First-principles data

| formula | symmetry | method | calculated band gap [eV] | lab value |
|---|---|---|---|---|
| GeO2 | I4_1/amd | SCAN | 2.5 | GeO2 (rutile, P42/mnm): band gap = 4.68 eV (10 K, optical absorption) |
| Mn2P | P-62m | PBEsol | 0.0 | band gap = 0 eV (a metal, no gap) |